First-principles data

According to GGA-PBEsol, AgGaSe2O8 (C2/m) has a lowest zone-centre optic mode frequency (negative when imaginary) of 39.74 cm⁻¹.

At the GGA-PBEsol level, Mg2Ga (P4/nmm, no. 129) (at the lattice parameters of Mg2Si) shows a room-temperature resistivity of 11.1 μΩ-cm.

At the rev-vdW-DF2 level, tin monosulfide (SnS) (Cmc2_1, no. 36) (under biaxial strain of -3% in the (001) plane) shows a mean atomic volume of 24.0 Å^3/atom. Measurements on unstrained SnS (Pnma) find a volume of 24.54 Å³/atom (diffraction).

According to SevenNet-0 (machine-learned potential), MnPtNi2 (C2/m, no. 12) has a mean atomic volume of 12.5 Å^3/atom.

At the r²SCAN level, In3Ga3Sb4As2 (P3m1, no. 156) (remark: doubtful) shows a κ_ph ∥ c at 300 K of 7.175 W m⁻¹ K⁻¹.

According to PET-MAD-S 1.6 (machine-learned potential), VZn3Ga3 (R-3m, no. 166) has a compression modulus of 93 GPa.

At the GGA-PBEsol level, GeSi13 (R3m, no. 160) shows a lowest zone-centre optic mode frequency (negative when imaginary) of 57.17 cm⁻¹, an orientation-averaged phonon thermal conductivity at 300 K of 62.04 W m⁻¹ K⁻¹, a κ_L (⊥ c, 300 K) of 72.17 W m⁻¹ K⁻¹, a κ_ph ∥ c at 300 K of 41.78 W m⁻¹ K⁻¹ and an average κ_L at 300 K (isotopically pure) of 66.68 W m⁻¹ K⁻¹.

At the TM level, MgZrPdAg (F-43m, no. 216) shows a mean atomic volume of 17.9 Å^3/atom.

According to r²SCAN, GeSiO4 (Cmmm) (-2% biaxial strain in the (001) plane) has a lowest zone-centre optic mode frequency (negative when imaginary) of 189.3 cm⁻¹, an orientation-averaged phonon thermal conductivity at 300 K of 65.44 W m⁻¹ K⁻¹ and an average κ_L at 300 K (isotopically pure) of 69.56 W m⁻¹ K⁻¹.

According to HSE, CaYPd4Zn2 (P-6m2, no. 187) has an average DOS within approximately ±0.2 eV of the Fermi level of 0.356 states/eV per atom.

According to r²SCAN, Cr3WCu4Al4 (I4mm, no. 107) has a crystallographic density D_x of 7.598 g/cm^3, a nearest-neighbor distance averaged over all atoms of 2.489 Å, a lattice constant a of 4.247 Å, a c lattice constant of 17.01 Å, a mean separation ⟨d⟩ between chromium and its 14 closest neighbors of 2.723 Å and a mean separation ⟨d⟩ between tungsten and its 14 closest neighbors of 2.731 Å.

At the PET-MAD-S 1.6+D3(BJ) (machine-learned potential) level, TaRuAs (F-43m, no. 216) shows a mean atomic volume of 17.2 Å^3/atom.

At the r²SCAN level, MgHgSn2P4 (I-4, no. 82) ([001] axis strained uniaxially by -1.6%) shows a mean atomic volume of 25.1 Å^3/atom.

According to r2SCAN+rVV10, Hf3S2SeTe3 (R3, no. 146) (under biaxial strain of -1% in the (0001) plane) has a calculated VBM–CBM gap of 0.00 eV.

According to r²SCAN, Ba4Zn2Sb3P (Cm, no. 8) has a lattice constant a of 15.49 Å, a lattice parameter b of 6.868 Å, a c lattice constant of 7.160 Å, a crystallographic density D_x of 5.205 g/cm^3, a nearest-neighbor distance averaged over all atoms of 2.925 Å and an interaxial angle β in the conventional cell of 115.7 degrees.

At the GGA-PBEsol level, indium antimonate (InSbO4) (F-43m, no. 216) shows a calculated E_g^dir of 1.660 eV.

According to PBEsol+D3, ordered Ba0.5Sr0.5Te (R-3m, no. 166) ([11-20] axis strained uniaxially by -1.5%) has a strain energy of 1.001 meV/atom and a uniaxial stress σ (positive in tension) of -0.612 GPa.

According to HSE, ScInS2 (R-3m, no. 166) (under biaxial strain of -1% in the (0001) plane) has a mean atomic volume of 22.4 Å^3/atom.

According to r²SCAN, Li2Ca2BrCl5 (P1) has an ε_s of 8.7.

At the r²SCAN level, Ba2SbBr (R-3m, no. 166) shows a lattice constant a of 5.025 Å, a c lattice constant of 23.48 Å, a crystallographic density D_x of 4.621 g/cm^3, a nearest-neighbor distance averaged over all atoms of 3.462 Å and a mean separation ⟨d⟩ between antimony and its 6 closest neighbors of 3.423 Å.

At the DD-RSH-CAM level, LiAgGa2S4 (I-4, no. 82) shows a calculated VBM–CBM gap of 3.83 eV.

According to LAK, ScAgCuAl (F-43m, no. 216) has an average DOS within approximately ±0.2 eV of the Fermi level of 0.366 states/eV per atom and a mean magnitude of the group velocity on the Fermi surface of 5.964 10⁵ m/s.

At the GGA-PBEsol level, Nb3TiCN2 (Immm, no. 71) shows a Debye temperature Θ_D from the average sound velocity of 652.0 K.

According to r²SCAN, Pb3Hf2TiO9 (P3m1) has a calculated VBM–CBM gap of 3.20 eV.